Simulation summary

compound, space group, case, theory, theoretical band-gap energy [eV], measured
BaAl2Hf2O8, "P-3, no. 147", same cell size and shape as BaAl2Ti2O8, DFT-r2SCAN, 4.78, -
SrPdPb3, "I4mm, no. 107", same cell size and shape as SrPdSn3, DFT-HSE06, 0.00, -
ScCrW4, "Cm, no. 8", P = 1.5 GPa, DFT (LDA), 0.00, -
ordered Hf0.5Zr0.5TiNiRu, "P-4m2, no. 115", -, DFT-PBEsol, 0.00, -
AlB2N3, P-6m2, -, DFT-HSE06, 0.95, -
YPdAl5, "P4/mmm, no. 123", under uniaxial strain of +0.5% in the [100] direction, HISS+SOC, 0.00, -
Pd5PbAs, "P4/mmm, no. 123", -, HSEsol, 0.00, -
CaAu4Sn, "F-43m, no. 216", -, revTPSS, 0.00, -
Ru2PtCu4Al3, "P3m1, no. 156", same cell size and shape as Co2PtCu4Al3, DFT-r2SCAN, 0.00, -
Cu2HgGeS4, Ama2, -, DFT-HSE06, 0.00, "Cu2HgGeS4 (high-temperature orthorhombic, Pmn21): band gap 1.6 eV"
La2CuN3, Immm, -1.2% biaxial strain in the (100) plane, DFT-HSE06, 0.00, -
Pt2FeCo, "Imm2, no. 44", -, HSEsol, 0.00, -
wurtzite-derived Mg2PN3, -, under uniaxial strain of +1.5% in the [001] direction, RS-DDH, 5.74, "unstrained Mg2PN3 (Cmc21): band gap 5.3 eV (powder, N K-edge X-ray emission and absorption spectroscopy)"
NbW2Re4, "I4mm, no. 107", -, SCAN+rVV10, 0.00, -
KRbNaHoF6, "P4_2/mmc, no. 131", -, DFT-HSE06, 6.75, -
β-InSe, "P6_3/mmc, no. 194", under uniaxial strain of -1% in the [0001] direction, evGW@r²SCAN, 1.43, unstrained InSe (P63/mmc): band gap 1.28 eV